PET-OMat-S (machine-learned potential) predicts that FeRu (Pm-3m) has a Debye temperature derived from elastic moduli of 426.0 K. DFT-HSE06 gives ScAl2BN4 (P3m1) a calculated VBM–CBM gap of 3.59 eV. PET-OMAD-S (machine-learned potential) gives Cd4Se3S (Pm-3m) (biaxial ε_∥ = -1%, (001) plane) a ΔE vs. the undeformed cell of 2.068 meV/atom and a mean in-plane stress σ_∥ (positive = tensile) of -1.558 GPa. PBE+D3(BJ) predicts that ZrSiTe (P4/nmm) has a V/N of 20.7 Å³ per atom. As measured, it has a volume of 21.58 Å³/atom (diffraction). DFT-PBE predicts that spinel FeCr2S4 (Fd-3m) (at a pressure of 8 GPa) has a DOS within ~0.4 eV of E_F of 0.487 states/eV per atom, a spin polarization P close to the Fermi level of 75.70 % and a largest local magnetic moment (spin contribution) of 2.734 Bohr magnetons. In experiments on FeCr2S4 (Fd-3m), the ordered moment is 4.2 μB (for Fe, at 4.2 K, by neutron diffraction, on a powder). SevenNet-0 (machine-learned potential) predicts that YNbPt2 (Amm2) has an arithmetic mean of the Voigt and Reuss shear moduli of 31.15 GPa, an E_VRH of 86.80 GPa, a ν_VRH of 0.393, a longitudinal sound velocity v_l (polycrystalline) of 3.827 km s⁻¹, a shear sound speed (polycrystalline) of 1.605 km s⁻¹ and a Debye temperature derived from elastic moduli of 200.3 K. DFT-PBE predicts that Pb4AsTe2Br (P1) (atomic ordering with P1 symmetry) (remark: doubtful: the gap is so narrow that the bands may be inverted) has a conduction-band effective mass of 0.15 m_0. DFT-PBEsol predicts that Al2AsSb (R3m) (biaxial ε_∥ = -0.5%, (0001) plane) has a calculated VBM–CBM gap of 0.43 eV.